Computed values

According to optB88-vdW, Na2LiBi3S6 (space group C2/m, #12) has an average volume per atom of 23.8 Å³ per atom.
According to rev-vdW-DF2, rucklidgeite (PbBi2Te4) (space group R-3m, #166) has an average volume per atom of 34.7 Å³ per atom.
At the PBEsol level, ilmenite-type LiNbO3 (space group R-3) shows an average volume per atom of 11.0 Å³ per atom. Experiment gives LiNbO3 (R-3) a volume of 11.26 Å³/atom (diffraction).
According to SevenNet-0 (machine-learned potential), Ta4WTiC6 (space group C2/m, #12) has an average volume per atom of 11.0 Å³ per atom.
At the PBEsol+U level, titania (TiO2) (space group P6_222, #180) shows an average volume per atom of 20.2 Å³ per atom. When TiO2 (P42/mnm) is measured, the volume is 10.41 Å³/atom (diffraction).
At the MACE-MPA-0 (machine-learned potential) level, delta-zirconium dihydride shows an average volume per atom of 9.3 Å³ per atom. When ZrH2 (I4/mmm) is measured, the volume is 9.25 Å³/atom (diffraction).
According to EAM (force field), copper dialuminide (CuAl2) (space group Cmmm, #65) has an average volume per atom of 13.4 Å³ per atom. Experiment gives CuAl2 (I4/mcm) a volume of 14.96 Å³/atom (diffraction).
According to r2SCAN, face-centered cubic elemental silver has an average volume per atom of 17.3 Å³ per atom. Experimentally, it has a volume of 17.06 Å³/atom (diffraction).
According to PET-OMat-S+D3(BJ) (machine-learned potential), InGaSTe (space group P-6m2, #187) has an average volume per atom of 28.0 Å³ per atom.
At the PET-OMat-S (machine-learned potential) level, Na6SiTe (space group P-6m2) shows an average volume per atom of 29.3 Å³ per atom.
According to CHGNet 0.3.0 (machine-learned potential), Ti4O5 (space group I4/m, #87) has an average volume per atom of 10.3 Å³ per atom.
According to PBEsol, Si2CGe (space group Pmn2_1, #31) has an average volume per atom of 14.8 Å³ per atom.
At the PBEsol level, YTaMoW3 (space group R3m, #160) shows an average volume per atom of 18.1 Å³ per atom.
At the SevenNet-0+D3(BJ) (machine-learned potential) level, caesium germanium chloride (CsGeCl3) (space group R3m, #160) shows an average volume per atom of 30.3 Å³ per atom.
According to PET-OMAD-S (machine-learned potential), Mg7SiN6 (space group Ibam, #72) has an average volume per atom of 11.4 Å³ per atom.
At the PBEsol+D3(BJ) level, InAl2As3 (space group I-4m2, #119) shows an average volume per atom of 23.9 Å³ per atom.